Cs4RbCuO2Te (space group P4/mmm) | PBEsol | cell volume per atom 35.3 Å³ per atom
CdO (cadmium oxide) (space group R3m, rhombohedral), uniaxial strain ∥ [0001]: -1% | PBEsol | cell volume per atom 16.1 Å³ per atom [measured: unstrained CdO (Fm-3m): volume 12.94 Å³/atom (diffraction)]
ordered Ga0.5Al0.5P (space group P-4m2, tetragonal), (110) plane strained biaxially by -1.6% | LDA | cell volume per atom 19.7 Å³ per atom
Ca3MgCuAg (space group I4/mmm, tetragonal) | PET-OMat-S (machine-learned potential) | cell volume per atom 26.5 Å³ per atom